HISS gives orthorhombic Rh$_5$Ti [Cmmm] (uniaxially strained by +1% along [001]) a density of states within about 0.2 eV of the Fermi level of 0.572 states/eV per atom, an energy relative to the unstrained cell of 1.313 meV/atom and a uniaxial stress, positive in tension of 3.088 GPa. PBEsol predicts that ZrNiCuSi2 [I-4m2] has a bulk modulus of 174 GPa. LDA gives In [Cmcm] a volume of 24.5 Å³/atom. Experimentally, In (I4/mmm) has a volume of 25.49 Å³/atom (diffraction). HSE06 predicts that monoclinic Cu$_2$Pd [C2/m] (under 4 GPa) has a volume of 12.7 Å³/atom. HSE06 predicts that trigonal AlYN$_2$ [P3m1] (uniaxially strained by -1.5% along [1$\bar{1}$00]) has a calculated band gap of 2.85 eV. HSE06 gives orthorhombic V$_3$CN$_2$ [Ima2] (remark: doubtful: it includes the strain energy of another functional's geometry) an energy of formation of -0.81 eV/atom. optPBE-vdW gives trigonal Sc$_2$C (discandium carbide) [P$\bar{3}$m1] a density of states within about 0.2 eV of the Fermi level of 0.916 states/eV per atom and a mean Fermi velocity of 1.999 10⁵ m/s. PBEsol gives Hg2Al3GaSe4 [Cm] a mean distance from Al to its 4 nearest neighbours of 2.468 Å. HSE06 gives rhombohedral RhNaBr$_6$ [R$\bar{3}$] (remark: without LO-TO splitting) a top optical phonon of 239 cm-1. r2SCAN predicts that monoclinic Sn$_3$InLu$_2$O$_6$ [C2/m] (-2% equibiaxial strain in (010)) has a lowest optical phonon at the zone centre (negative if imaginary) of 43.57 cm⁻¹. PET-MAD-S 1.6 (machine-learned potential) predicts that HfNi2Si2 [I4/mmm] (at 20 GPa) (remark: without LO-TO splitting) has a top optical phonon of 610 cm-1. r2SCAN+D3(BJ) predicts that GeF4 [I-43m] (at 4 GPa) (remark: without LO-TO splitting) has a top optical phonon of 764 cm-1. r2SCAN predicts that GeO2 [I41/amd] (remark: without LO-TO splitting) has a top optical phonon of 829 cm-1. As measured, GeO2 (rutile, P42/mnm) has a highest zone-centre phonon of 870 cm⁻¹ (single crystal, nonpolarized backscattering Raman). LDA predicts that Mo3WSe12 [P-1] has an energy of formation of -0.22 eV/atom. LDA gives RuAl3 [P4/nmm] a density of states within about 0.2 eV of the Fermi level of 0.508 states/eV per atom. HSE06 predicts that Ca4Mg2Te5S [C2/m] (remark: doubtful) has a mean electron mass of 0.38 m_e. PET-OMat-S+D3(BJ) (machine-learned potential) predicts that Hg4ZnSe2Te3 [R3m] (-2% biaxial strain in the (11-20) plane) has a volume of 30.8 Å³/atom. LDA gives cubic TiSr$_2$GeO$_6$ [Fm$\bar{3}$m] a volume of 11.2 Å³/atom. PBEsol predicts that cubic CsRbS [F$\bar{4}$3m] has a lowest optical phonon at the zone centre (negative if imaginary) of 71.06 cm⁻¹, a mean electronic relative permittivity of 3.456, a long-wavelength refractive index (mean over directions) of 1.859 and a birefringence (extraordinary less ordinary index) of 0.000. PET-MAD-S 1.6+D3(BJ) (machine-learned potential) gives Mg2Cd3S3Se2 [R3m] an elastic constant C44 of 15.23 GPa, a Poisson's ratio (Hill average) of 0.361, a longitudinal speed of sound in a polycrystal of 4.319 km/s, a transverse speed of sound in a polycrystal of 2.011 km/s and an elastic Debye temperature of 230.0 K. HSE06 gives trigonal Ga$_3$N$_2$As [P3m1] (-1% equibiaxial strain in (10$\bar{1}$0)) a calculated band gap of 0.00 eV. PBEsol gives rock-salt titanium(IV) carbide a density of states within about 0.2 eV of the Fermi level of 0.149 states/eV per atom, a Drude plasma energy (mean over directions) of 3.590 eV, a resistivity times mean free path, ρλ (mean over directions) of 23.52 10⁻¹⁶ Ω m² and a mean Fermi velocity of 5.611 10⁵ m/s. PET-OMat-S (machine-learned potential) gives KAuTe2 [P4/mbm] an energy of formation of -0.53 eV/atom. MACE-MPA-0 (machine-learned potential) predicts that PbGaAlTe4 [P4/nbm] has a bulk modulus of 26 GPa. r2SCAN+D3(BJ) predicts that rhombohedral Sb$_2$Se$_2$Te [R3m] (uniaxially strained by -0.5% along [0001]) has a volume of 28.7 Å³/atom. In the lab, unstrained Sb2Se2Te (R3m) shows a volume of 28.79 Å³/atom (diffraction). M06-SX predicts that rock-salt tantalum(II) oxide has a calculated band gap of 0.00 eV. PET-MAD-S 1.6 (machine-learned potential) gives InGa4As4Bi [Imm2] a volume of 25.6 Å³/atom. PET-MAD-S 1.6 (machine-learned potential) predicts that rhombohedral PtPdBr$_6$ [R$\bar{3}$] has a shear modulus (Hill average) of 15.19 GPa, a Young's modulus (Hill average) of 40.17 GPa, an elastic constant C11 of 51.41 GPa, an elastic constant C12 of 20.35 GPa, an elastic constant C13 of 32.89 GPa and an elastic constant C33 of 81.60 GPa. r2SCAN predicts that rhombohedral ZnMg$_4$Se$_5$ [R3m] has a volume of 25.6 Å³/atom. HSEsol gives hexagonal SnNi [P6$_3$/mmc] (uniaxially strained by -0.75% along [0001]) (remark: without LO-TO splitting) a top optical phonon of 282 cm-1. rSCAN predicts that CoNiAl2 [P4/mmm] (on the lattice of CoNiZn2) has a net moment of 0.25 μB/atom. HISS gives tetragonal Sb$_2$Al$_3$P$_5$ [I$\bar{4}$m2] (under 3 GPa) a lowest optical phonon at the zone centre (negative if imaginary) of -162.9 cm⁻¹.